Simulation summary

Q: What does r2SCAN meta-GGA give for BiYLu2O6 (R3)?
A: The calculated Eg (direct) is 3.554 eV.

Q: What does r2SCAN meta-GGA give for Ba3Sb2O8 (R-3m)?
A: The lowest optical phonon frequency at Γ (imaginary shown as negative) is -51.92 1/cm.

Task: estimate the HSE12 result for europium dicarbide (EuC2) (I4/mmm) (+3% biaxial strain in the (001) plane) (remark: without LO-TO splitting).
Answer: highest phonon wavenumber at q = 0 (without LO–TO splitting) 1942 1/cm
When unstrained EuC2 (C2/c) is measured, the highest zone-centre phonon is 1837 cm⁻¹ (powder, Raman).

Q: What does HSE06 hybrid DFT give for Na2LiAg2AuC6 (C2) (remark: doubtful)?
A: The me* is 0.39 mₑ.